formula  symmetry  functional  result  expt.
orthorhombic Ca3 Cd1 O4  Cmmm, orthorhombic  r2SCAN  B_0 123 GPa  -
monoclinic B1 F1 K1 O4 P1  Cc, monoclinic  r2SCAN  magnetic moment per atom 0.00 μB per atom  -
monoclinic Cu3 Ga3 Se2 Te4  C2, monoclinic  AMSET (on r²SCAN's bands)  electron mobility (μ_e) of the cell's absorber 2646.2 cm² V⁻¹ s⁻¹; μ_h in the photovoltaic cell 186.1 cm² V⁻¹ s⁻¹  -
tetragonal Ge2 Lu1 Mn2  I4/mmm, tetragonal  r2SCAN  maximum atomic magnetic moment μ_max 3.45 μ_B; magnetization 0.00 T; unsigned degree of spin polarisation at E_F 0.00 %; E(lowest non-FM order) − E(FM) -34.9 meV per magnetic atom  ordered moment 2.32 μB (polycrystal, for Mn, 2 K, neutron powder diffraction)